First-principles data

PBEsol run on Fe3CoNi8 (space group #47), -1.5% biaxial strain parallel to (100) finished: maximum distance from Fe to its first-shell neighbors = 2.472 Å, εzz (z normal to the (100) plane) = 1.701 %
PET-MAD-S 1.6 (machine-learned potential) run on Ag2FBr (space group #123) finished: volume = 20 A^3/atom
PBEsol run on Ba2ZrPbO6 (space group #123), uniaxial strain ∥ [001]: -1.5% finished: unit-cell parameter a = 4.247 Å, cell parameter along the c axis = 8.297 Å, volumetric mass density = 7.423 g/cm3, average nearest-neighbor distance ⟨dNN⟩ = 2.263 Å, shortest O nearest-neighbour distance = 2.031 Å, maximum distance from O to its first-shell neighbors = 2.124 Å
SCAN run on As2OTe2 (space group P4/nmm), at 6 GPa (remark: doubtful) finished: mean density of states in a window of roughly ±0.2 eV centred on EF = 0.124 states/eV per atom
PBEsol run on Ni9Al2Ge (space group #123), (100)-plane biaxial strain: +2.25%, cell clamped out of plane (remark: doubtful) finished: mean density of states in a window of roughly ±0.4 eV centred on EF = 0.807 states/eV per atom, spin polarization around the Fermi energy = -24.73 %
PBEsol run on GeSb2SeTe3 (space group #160), under uniaxial strain of +2.4% in the [0001] direction, other dimensions fixed finished: average nearest-neighbor distance ⟨dNN⟩ = 2.925 Å, shortest Sb nearest-neighbour distance = 2.834 Å, maximum distance from Sb to its first-shell neighbors = 3.144 Å
r²SCAN+D3(BJ)-ATM run on CaO (calcium oxide), (001)-plane biaxial strain: +3%, cell clamped out of plane (remark: without LO-TO splitting) finished: highest optical phonon frequency at Γ = 296 cm^-1 [experimental value: unstrained CaO (Fm-3m): highest zone-centre phonon = 311 cm⁻¹]
PBE run on Fe2CoAu (space group #123), -4.5% biaxial strain parallel to (110) finished: unit-cell parameter a = 3.064 Å, volumetric mass density = 12.15 g/cm3, average nearest-neighbor distance ⟨dNN⟩ = 2.406 Å, shortest Au nearest-neighbour distance = 2.575 Å, maximum distance from Au to its first-shell neighbors = 3.064 Å, εzz (z normal to the (110) plane) = 3.198 %
PBEsol run on AuBiSSe (space group R3m), at 3 GPa finished: unit-cell parameter a = 4.093 Å, cell parameter along the c axis = 22.98 Å, volumetric mass density = 7.723 g/cm3, average nearest-neighbor distance ⟨dNN⟩ = 2.399 Å, mean Bi-site bond distance (CN = 6) = 2.818 Å
PBE run on Nb2CoAlS2 (space group Pm), -1.5% uniaxial strain along [100] finished: unit-cell parameter a = 4.951 Å, b = 3.368 Å, cell parameter along the c axis = 5.911 Å, volumetric mass density = 6.107 g/cm3, average nearest-neighbor distance ⟨dNN⟩ = 2.346 Å, shortest Nb nearest-neighbour distance = 2.457 Å
r²SCAN+rVV10 run on GaBAsSb (space group #160) finished: mean density of states in a window of roughly ±0.2 eV centred on EF = 0.357 states/eV per atom
PBE run on KInTe2 (space group #140), +3% biaxial strain parallel to (110) finished: volume = 38 A^3/atom [experimental value: unstrained KInTe2 (I4/mcm): volume = 33.78 Å³/atom (296 K, diffraction)]